1. rock-salt BaSe, under an applied pressure of 3 GPa: PBEsol atomic volume 32.9 A^3/atom [observed: BaSe (Fm-3m) at ambient pressure: volume 35.94 Å³/atom (diffraction)]
2. La-In compound LaIn3 (Pm-3m): PBE atomic volume 27.3 A^3/atom
3. Sc-Ni-Sn compound ScNi2Sn (Fm-3m), keeping the ScPd2Sn lattice: PBEsol average nearest-neighbour interatomic distance 2.813 Å, mean bond length between the Ni site and its 8 nearest neighbours 2.813 Å
4. RbYS2 (rubidium yttrium sulfide) (R-3m), -3% (0001) biaxial strain: revPBE calculated bandgap 2.13 eV [observed: RbYS2 (R-3m): band gap 4.04 eV (doped, band edge in photoluminescence excitation)]